Calculated properties

At the PET-OMat-S (machine-learned potential) level, ordered VS1.5Se0.5 (P-6m2) (P-6m2-type order, 15% pairs of dissimilar atoms) (remark: doubtful: it includes the strain energy of another functional's geometry) shows a ΔEf of -0.80 eV per atom.
According to LDA, V2S5 (I4/mmm) (external pressure of 1.5 GPa) has an average volume per atom of 27.1 Å3/atom.
At the HSE06 level, PdPtI4 (Pc) shows a theoretical band-gap energy of 1.49 eV.
At the r²SCAN level, SnIn2AgAu4 (Pmm2) (under uniaxial strain of -1.5% in the [100] direction) shows a D(E) averaged from about 0.2 eV below to about 0.2 eV above EF of 0.316 states/eV per atom, an energy relative to the unstrained structure of 0.607 meV per atom and a uniaxial stress σ (positive in tension) of -0.495 GPa.
According to GGA-PBE, ordered Ge0.5Sn0.5BrI (R3m) has a theoretical Eg^dir of 1.796 eV.
At the GGA-PBEsol level, Nb5Ti3N8 (P2/m) (-3% uniaxial strain along [010]) shows a maximum first-shell bond length around niobium of 2.212 Å and a mean transverse strain ε_trans of 0.992 %.
According to GGA-PBEsol, Fe2CuSr3O6 (P4/mmm) (+1.6% (001) biaxial strain, out-of-plane dimension fixed) has a D(E) averaged from about 0.4 eV below to about 0.4 eV above EF of 0.416 states/eV per atom, a spin polarisation in the vicinity of the Fermi level of -61.76 %, a highest spin magnetic moment among all atomic sites of 2.735 μ_B and a mean in-plane stress (negative in compression) of 4.135 GPa.
At the PET-OMAD-S (machine-learned potential) level, Li2HCl (P4/mbm) (remark: without LO-TO splitting) shows a highest optical phonon frequency at Γ of 890 cm⁻¹.
At the LDA level, MoRu2IrO8 (Cmm2) shows a D(E) averaged from about 0.4 eV below to about 0.4 eV above EF of 0.466 states/eV per atom.
At the GGA-PBE level, SnZnCu2S4 (I-4) shows an average volume per atom of 20.5 Å3/atom. In the lab, SnZnCu2S4 (I-4) shows a volume of 20.02 Å³/atom (293 K, diffraction).
At the GGA-PBEsol level, RuNi3 (R-3m) shows a D(E) averaged from about 0.2 eV below to about 0.2 eV above EF of 1.726 states/eV per atom, an average Fermi velocity of 2.318 10⁵ m/s, a spin polarisation in the vicinity of the Fermi level of -34.22 % and a highest spin magnetic moment among all atomic sites of 0.515 μ_B.
According to PBE0@PBE, ordered In0.5GaAl0.5O3 (R3) (+0.5% biaxial strain parallel to (0001)) has a theoretical band-gap energy of 4.58 eV.